Benchmark for C6H12CoN8O8 (P-1)

### Volume
| source | value | notes |
|---|---|---|
| r2SCAN+rVV10 | 9.89 Å³/atom | calculated |
| measured | 10.49 Å³/atom | 123 K, diffraction |